{"formula": "GeSe2", "sg": "P-3m1", "experiment": "GeSe2 (amorphous): density = 4.16 g/cm³ (293 K); GeSe2 (phase not stated): cohesive energy = 3.14 eV per atom (heats of formation)", "xc": "r²SCAN+rVV10", "mass density [g cm⁻³]": 5.55, "E_hull (compound itself excluded from the hull) [meV per atom]": 122, "atomization energy per atom [eV atom⁻¹]": 3.32}
{"formula": "orthorhombic tricopper germanide", "case": "isolated Ca solute atom", "xc": "r2SCAN", "enthalpy of solution of Ca substituting for Cu [eV]": 0.57, "Cu-site substitutional solution enthalpy of Ca at solute saturation [eV]": 2.68, "Ca_Cu defect relaxation volume ΔV_rel [Å3]": 18.2, "E_b(Ca_Cu–vacancy) [eV]": 0.56}
{"formula": "TaNi2Ru", "sg": "P4/mmm", "case": "(111) surface", "xc": "r2SCAN", "surface energy [J m-2]": 2.6}
{"formula": "Mn-Fe compound Mn₃Fe", "sg": "Pmmm", "case": "(012) surface plane", "xc": "r2SCAN", "E_vac − E_F [eV]": 4.5}
{"formula": "Th₃ZrTiN₅ (thorium zirconium titanium nitride)", "sg": "Cm", "xc": "PBEsol", "elastic shear modulus [GPa]": 103, "elastic modulus [GPa]": 260}
{"formula": "Ta₃SiC₂", "sg": "P6₃/mmc", "xc": "r2SCAN", "elastic shear modulus [GPa]": 104, "elastic modulus [GPa]": 276}
{"formula": "CaYO₂ (calcium yttrium oxide)", "sg": "P4/nmm", "xc": "r2SCAN", "V/N [Å^3/atom]": 14}
{"formula": "ordered AlSb₀.₁₂₅P₀.₈₇₅", "sg": "P3m1", "xc": "HSE06", "calculated E_g (with SOC) [eV]": 1.85, "mass density [g cm⁻³]": 2.68, "E_hull (compound itself excluded from the hull) [meV per atom]": 36}
{"formula": "ZnAu₂SiTe₄", "sg": "P4̄", "xc": "HSE06", "V/N [Å^3/atom]": 40}
{"formula": "CsGeSe2", "sg": "C2/m", "xc": "r²SCAN+rVV10", "m_h* along the lightest direction [m_0]": 2.22, "maximum eigenvalue of the hole effective-mass tensor [m_0]": 10.64, "energy separation between the VBM and the opposite-spin valence band edge [eV]": 0.00, "energy separation between the highest and second-highest valence bands at the VBM k-point [eV]": 0.24}
{"formula": "CoAlGeO₅", "sg": "Cc", "case": "no spin", "xc": "r2SCAN", "elastic shear modulus [GPa]": 138, "elastic modulus [GPa]": 348}
{"formula": "NaLi₂Tl₃Cu₂In₂S₁₀", "sg": "C2", "xc": "r2SCAN", "total magnetic moment per atom [μB/atom]": 0.0}
{"formula": "Y-Ru-Al compound YRu₅Al₇", "sg": "Imm2", "xc": "PBEsol", "elastic shear modulus [GPa]": 69, "elastic modulus [GPa]": 181}
{"formula": "Hf-In compound Hf₂In", "sg": "P6₃/mmc", "case": "(101̄3) surface plane", "xc": "r2SCAN", "E_vac − E_F [eV]": 3.9}
{"formula": "rhombohedral YOF", "sg": "R-3m", "experiment": "volume = 13.10 Å³/atom (diffraction)", "xc": "r2SCAN", "V/N [Å^3/atom]": 13}
{"formula": "V₄N₅ (vanadium nitride)", "sg": "I4/m", "case": "(130) surface plane", "xc": "r2SCAN", "surface energy [J m-2]": 1.1}